GFN1-xTB (tight binding) predicts that B6As5Sb (space group Cm) has a cell volume per atom of 14 Å³/atom.
PBEsol predicts that Pt5ZnP (space group P4/mmm) (at 5 GPa) has a cell volume per atom of 14 Å³/atom.
MACE-MPA-0 (machine-learned potential) predicts that Fe7Co5PtNi (space group P4mm) has a cell volume per atom of 12 Å³/atom.
PET-OMat-S (machine-learned potential) predicts that Cu2AuGaSe4 (space group I-42m) has a cell volume per atom of 23 Å³/atom.
MACE-MPA-0+D3(BJ) (machine-learned potential) predicts that Mg2ZrPbO6 (space group R3) (under biaxial strain of +2% in the (0001) plane) has a cell volume per atom of 12 Å³/atom.
PBEsol gives Ba5AuZn4 (space group P4/mmm) (+0.75% [100] uniaxial strain) a cell volume per atom of 31 Å³/atom.
rVV10 predicts that C12H12F12 (space group P-1) has a cell volume per atom of 9 Å³/atom. Measurements on C12H12F12 (P-1) find a volume of 10.16 Å³/atom (293 K, diffraction).
r2SCAN predicts that YPd2Mg3 (space group P6/mmm) has a cell volume per atom of 20 Å³/atom.
mBEEF predicts that B2 VRu (space group Pm-3m) has a cell volume per atom of 13 Å³/atom. When VRu (Pm-3m) is measured, the volume is 13.37 Å³/atom (diffraction).
r2SCAN gives MnAu8Cu2 (space group C2/m) a cell volume per atom of 16 Å³/atom.
PET-MAD-S 1.6+D3(BJ) (machine-learned potential) predicts that M'-type LuTaO4 has a cell volume per atom of 12 Å³/atom. In the lab, LuTaO4 (P2/c) shows a volume of 11.92 Å³/atom (diffraction).
r2SCAN predicts that ordered Hf0.75Ti0.25O2 (space group R-3m) (pressurized to 4 GPa) has a cell volume per atom of 10 Å³/atom.
r²SCAN+D3(BJ) gives C7H7ClO4 (space group P-1) a cell volume per atom of 10 Å³/atom. Experiment gives it a volume of 10.36 Å³/atom (120 K, diffraction).
PBEsol gives PtNi4Al5 (space group P4/m) (under biaxial strain of -2% in the (001) plane) a cell volume per atom of 12 Å³/atom.
MACE-MPA-0 (machine-learned potential) predicts that Cd2Zn2TeS3 (space group Cm) has a cell volume per atom of 25 Å³/atom.
PET-OMat-S (machine-learned potential) gives AgCoRhF6 (space group P312) a cell volume per atom of 15 Å³/atom.
r2SCAN gives TiPdGe (space group Pnma) a cell volume per atom of 15 Å³/atom. In the lab, TiPdGe (P-62m) shows a volume of 15.52 Å³/atom (293 K, diffraction).
r2SCAN predicts that ordered Si0.125Ge0.875 (space group P-4m2) has a cell volume per atom of 22 Å³/atom.
PBEsol predicts that AgAlS2 (space group Amm2) has a cell volume per atom of 21 Å³/atom. Measurements on AgAlS2 (P3m1) find a volume of 18.14 Å³/atom (diffraction).
r2SCAN gives Ti3NP (space group I4/mcm) a cell volume per atom of 13 Å³/atom.
rev-vdW-DF2 predicts that TaW3S5Se3 (space group Cm) (under biaxial strain of +1% in the (100) plane) has a cell volume per atom of 20 Å³/atom.
PET-OMat-S (machine-learned potential) predicts that W4PdGaS8 (space group F-43m) has a cell volume per atom of 19 Å³/atom.
r²SCAN+rVV10 gives NbBSe (space group R-3m) a cell volume per atom of 15 Å³/atom.
rev-vdW-DF2 gives chalcostibite CuSbS2 (space group Pnma) a cell volume per atom of 21 Å³/atom. Experimentally, it has a volume of 20.70 Å³/atom (diffraction).
rev-vdW-DF2 gives TaPtS4 (space group P2/m) a cell volume per atom of 20 Å³/atom.
TM predicts that PtAs (space group P6_3/mmc) has a cell volume per atom of 17 Å³/atom.
r2SCAN gives Ca2Sn3O8 (space group C2/m) a cell volume per atom of 14 Å³/atom.
r²SCAN+rVV10 gives C (space group R-3m) a cell volume per atom of 9 Å³/atom. In the lab, C (Fd-3m) shows a volume of 5.67 Å³/atom (323 K, diffraction).
LDA gives RbScTe2 (space group P6_3/mmc) a cell volume per atom of 32 Å³/atom.
r2SCAN predicts that NbIrCuAl (space group P4_2/mmc) has a cell volume per atom of 15 Å³/atom.
PBE+U gives LiFeCrF6 (space group C2/c) a cell volume per atom of 11 Å³/atom.
PBEsol predicts that RbGaHf2O6 (space group P4/mmm) has a cell volume per atom of 14 Å³/atom.